DFT results

| Crystal | Symmetry | System | observed | Method | Remark | Highest zone-center phonon [cm-1] |
|---|---|---|---|---|---|---|
| ilmenite-type ZnTiO₃ | #148 | - | - | PET-OMAD-S (machine-learned potential) | without LO-TO splitting | 681 |
| hexagonal KSnP | #186 | - | - | LDA | without LO-TO splitting | 316 |
| Sr3NSb | Pm-3m | on the lattice of Ca3NSb | - | PBEsol | without LO-TO splitting | 332 |
| AlB2-type ScB₂ | - | - | - | PET-MAD-S 1.6 (machine-learned potential) | without LO-TO splitting | 706 |
| tetragonal Ga₂BAs₂Sb | #119 | - | - | optB88-vdW | without LO-TO splitting | 529 |
| A-type La₂O₃ | - | at 4 GPa | La2O3 (P-3m1) at ambient pressure: highest zone-centre phonon = 408 cm⁻¹ (single crystal, Raman spectroscopy) | PET-OMAD-S (machine-learned potential) | doubtful: it relaxed to a cell whose proportions differ from the given one's by over 8%; without LO-TO splitting | 401 |
| trigonal In₃P₂As | #156 | - | - | PBEsol | without LO-TO splitting | 321 |
| tetragonal IrCuIn₂ | #123 | - | - | PBEsol | without LO-TO splitting | 200 |
| nickeline (NiAs) | #194 | +1.5% uniaxial strain along [0001], other dimensions held | - | CHGNet 0.3.0 (machine-learned potential) | without LO-TO splitting | 197 |
| omega-phase Ti | - | at 8 GPa | - | MEAM (force field) | without LO-TO splitting | 278 |
| cubic Ta₃AlC | #221 | - | - | PET-OMAD-S (machine-learned potential) | without LO-TO splitting | 756 |
| ThCr2Si2-type Co₂ScSi₂ | - | - | - | PET-OMAD-S (machine-learned potential) | without LO-TO splitting | 493 |
| K2PdF4 | P4/mmm | - | - | PBEsol | without LO-TO splitting | 533 |
| zinc-blende ZnSe | #216 | - | highest zone-centre phonon = 207 cm⁻¹ (zincblende, Raman scattering) | PET-OMat-S+D3(BJ) (machine-learned potential) | without LO-TO splitting | 209 |
| ZnCS3 | R-3c | - | - | PBEsol | without LO-TO splitting | 913 |
| tetragonal MgCdS₂ | #115 | - | - | PBEsol | without LO-TO splitting | 341 |
| CsCl-type ScAg | - | +2% uniaxial strain along [001] | - | PET-OMAD-S (machine-learned potential) | without LO-TO splitting | 171 |
| PbSb2O6 | P-31m | +1% biaxial strain in the (0001) plane | - | PBEsol | without LO-TO splitting | 628 |
| RbN3 | P4/mmm | +1.5% biaxial strain in the (100) plane | unstrained RbN3 (I4/mcm): highest zone-centre phonon = 2008 cm⁻¹ (infrared) | PBEsol | without LO-TO splitting | 2156 |
| tetragonal YC₂ | - | -2% uniaxial strain along [001] | - | PET-OMat-S (machine-learned potential) | without LO-TO splitting | 1674 |
| tetragonal ZrWAl₆ | #123 | - | - | EAM (force field) | doubtful: it relaxed to a cell whose proportions differ from the given one's by over 8%; without LO-TO splitting | 271 |
| cubic PbBr₂ | #225 | - | - | PBEsol | without LO-TO splitting | 115 |
| cubic PtCu₃ | #221 | +1.5% biaxial strain in the (111) plane, other dimensions held | - | r2SCAN | without LO-TO splitting | 219 |
| rock-salt NbC | - | - | zone-centre TO phonon = 17 THz (zone-centre optical mode, TO and LO not distinguished) | PBEsol | without LO-TO splitting | 542 |
| tetragonal HfTaNb₂C₄ | #123 | - | - | PBEsol | without LO-TO splitting | 653 |
| tetragonal GaAl₃N₄ | #115 | - | - | PBEsol | without LO-TO splitting | 812 |
| rock-salt BaO | - | at 3 GPa | BaO (Fm-3m) at ambient pressure: highest zone-centre phonon = 146 cm⁻¹ (infrared TO mode) | LDA | without LO-TO splitting | 125 |
| hexagonal ZrRuNb₂N₄ | #187 | - | - | PBEsol | without LO-TO splitting | 648 |
| hexagonal Zr₂RuN | #194 | - | - | PBEsol | without LO-TO splitting | 507 |
| YP6 | Pm-3m | - | - | LDA | without LO-TO splitting | 501 |
| NbRu2Al | P4/mmm | - | - | PBEsol | without LO-TO splitting | 373 |
| AuCu3-type LaPd₃ | - | - | - | PBEsol | without LO-TO splitting | 159 |